DFT results

elemental selenium (Pm-3m, #221) was studied in PBE+D3(BJ), where its mean atomic volume equals 21.7 A^3/atom. Experimentally, Se (P21/c) has a volume of 28.47 Å³/atom (173 K, diffraction).
Within PBE+U, BaEu2Ir4Ge16 (I4/mmm) is found to have a mean atomic volume of 21.0 A^3/atom.
gallium(II) selenide (P63/mmc, #194) (biaxial ε_∥ = +2%, (11-20) plane) was studied in PET-OMAD-S (machine-learned potential), where its mean atomic volume equals 21.0 A^3/atom. When unstrained GaSe (P-6m2) is measured, the volume is 24.14 Å³/atom (diffraction).
Within PBE+U, Eu2Cu6Si5 (I4/mmm, #139) is found to have a mean atomic volume of 16.4 A^3/atom.
Within PET-OMAD-S+D3(BJ) (machine-learned potential), LaGaSc2O6 (R3, #146) (biaxial ε_∥ = -2.4%, (10-10) plane) is found to have a mean atomic volume of 11.6 A^3/atom.
Sr2RuNbO6 (I4/m) was studied in GGA-PBEsol, where its mean atomic volume equals 12.4 A^3/atom.
Within GFN1-xTB (tight binding), ordered W0.5Mo0.5SSe (P-6m2, #187) (remark: doubtful: it relaxed to a cell whose proportions differ from the given one's by over 8%) is found to have a mean atomic volume of 18.2 A^3/atom.
ordered AgGa0.5In0.5Te2 (I-4, #82) was studied in PET-OMat-S (machine-learned potential), where its mean atomic volume equals 33.4 A^3/atom.
Within GGA-PBEsol, KEuPd5Cu5 (Cmm2, #35) is found to have a mean atomic volume of 16.5 A^3/atom.
GeSi5 (P3m1, #156) (pressure: 2 GPa) was studied in Tersoff (force field), where its mean atomic volume equals 20.0 A^3/atom.
Within GGA-PBE, rhenium ditelluride (Pa-3, #205) is found to have a mean atomic volume of 23.9 A^3/atom.
Within PET-OMat-S (machine-learned potential), EuZnSiSe4 (Ama2, #40) is found to have a mean atomic volume of 26.5 A^3/atom.
Within PET-OMat-S (machine-learned potential), Li2Be2CTe (P4mm, #99) (pressure: 10 GPa) is found to have a mean atomic volume of 11.4 A^3/atom.
ZrWMo2S8 (Pmm2, #25) (ε_[100] = +2%, uniaxial) was studied in PBE+D3(BJ), where its mean atomic volume equals 18.4 A^3/atom.
Within GGA-PBE, ZnSiSe3 (R3c) is found to have a mean atomic volume of 21.0 A^3/atom.
Within r²SCAN, Ru3Ni (P-6m2, #187) (biaxial ε_∥ = +3%, (0001) plane) is found to have a mean atomic volume of 13.4 A^3/atom.
ThSn (Pm-3m, #221) was studied in r²SCAN, where its mean atomic volume equals 29.2 A^3/atom.
CuAuO2 (R-3m, #166) (pressure: 6 GPa) was studied in GGA-PBEsol, where its mean atomic volume equals 11.3 A^3/atom.
TaNbSe3 (P21/m, #11) was studied in PET-MAD-S 1.6 (machine-learned potential), where its mean atomic volume equals 20.7 A^3/atom.
LaFeSb3 (Pbcm, #57) was studied in GGA-PBE, where its mean atomic volume equals 24.7 A^3/atom.
Within GGA-PBE, NiAgCu4Al2 (R3m, #160) (ε_[11-20] = +0.8%, uniaxial) is found to have a mean atomic volume of 13.2 A^3/atom.
Mg3Hg2ZnS6 (P3m1) was studied in PET-OMAD-S (machine-learned potential), where its mean atomic volume equals 22.9 A^3/atom.
Within SevenNet-0 (machine-learned potential), LaYSc2O6 (P4/mmm, #123) is found to have a mean atomic volume of 13.3 A^3/atom.
Within r²SCAN, LaLuSc2O6 (P-3m1, #164) is found to have a mean atomic volume of 14.1 A^3/atom.